- tetragonal Li2BaGeSe4 in I-42m, no. 121: DFT-HSE06 computed least direct gap 2.30 eV, computed band gap with spin-orbit coupling 2.28 eV, density 4.34 g/cm³, energy above competing phases -22 meV/atom; vs measured: band gap = 2.4 eV (powder), density = 4.431 g/cm³ (tetragonal, calculated from X-ray cell)
- cubic perovskite KTaO3: DFT-HSE06 computed least direct gap 4.24 eV, density 7.03 g/cm³, energy above competing phases -65 meV/atom; vs measured: smallest direct gap = 4.15 eV (295 K, spectroscopic ellipsometry), density = 7.022 g/cm³ (cubic perovskite, calculated from crystal structure)
- orthorhombic CdAu2GeS4 in Pna2_1, no. 33: DFT-HSE06 computed least direct gap 2.92 eV
- Ra5Nb2O10 in Cmc21: r²SCANh computed least direct gap 3.84 eV, computed band gap with spin-orbit coupling 3.70 eV, density 7.95 g/cm³, energy above competing phases 0 meV/atom